Simulation summary

F2MoO4Sn (#47), at 2 GPa by PET-OMAD-S (machine-learned potential) => atomic volume 14.9 Å³/atom
CsIF2 (R-3m) by DFT-PBEsol => hole effective mass (harmonic mean over directions) 1.824 m₀
Co6Ge2MgSi4 (#156) by DFT-r2SCAN => calculated electronic band gap 0.00 eV
beta-SeSn (#63), +1% biaxial strain in the (010) plane by B3LYP => calculated electronic band gap 1.31 eV [lab value: unstrained SeSn (orthorhombic distorted rock salt): band gap = 0.9 eV (300 K, indirect)]
rock-salt SiC (Fm-3m) by DFT-PBE => unit cell dimension a 4.057 Å, density ρ 3.988 g cm⁻³, avg. NN distance r_NN 2.029 Å [lab value: SiC (phase not stated): density = 3.2 g/cm³ (fibre)]
LiCr3O8 (Pnnm), +1% uniaxial strain along [001] by r2SCAN0 (remark: not the ground state) => net spin moment 0.25 μB per atom
CCrTaW (#164), +2.4% uniaxial strain along [0001], other dimensions held by optB88-vdW => calculated electronic band gap 0.00 eV
Ge7SeTe6 (R3) by DFT-PBEsol => elastic stiffness constant C13 24.19 GPa, elastic stiffness constant C33 48.02 GPa, elastic stiffness constant C44 34.08 GPa, ν_VRH 0.215, longitudinal wave speed c_L in a polycrystal 3.631 km/s, polycrystalline transverse sound velocity 2.187 km/s
B5CHf2Zr4 (#156) by SevenNet-0 (machine-learned potential) => bulk modulus 164 GPa
HfS4Sn (#65) by DFT-PBEsol => formation enthalpy -0.88 eV/atom
LaGdCuO4 (I4mm), +0.75% biaxial strain in the (001) plane by MACE-MPA-0 (machine-learned potential) => atomic volume 13.9 Å³/atom
PtSb2 (P-3m1) by r2SCAN+D3(BJ) => density ρ 10.46 g cm⁻³, avg. NN distance r_NN 2.681 Å, unit cell dimension a 3.926 Å, unit-cell parameter c 5.220 Å, average Sb-site bond length (3 nearest neighbors) 2.681 Å [lab value: PtSb2 (Pa-3): density = 10.964 g/cm³ (300 K)]
AsIn3P2 (#119) by PBEsol0 => calculated direct band gap 1.253 eV
θ-NTa (#187) by PET-OMat-S (machine-learned potential) => atomic volume 11.0 Å³/atom [lab value: volume = 10.78 Å³/atom (diffraction)]
Al2GaN4Sc (#156) by DFT-PBEsol => calculated direct band gap 3.064 eV
InAlO3 (P63/mmc) by DFT-PBE => elastic stiffness constant C33 297.6 GPa, elastic stiffness constant C44 110.8 GPa, ν_VRH 0.292, longitudinal wave speed c_L in a polycrystal 7.323 km/s, polycrystalline transverse sound velocity 3.971 km/s, θ_D from elastic constants 588.7 K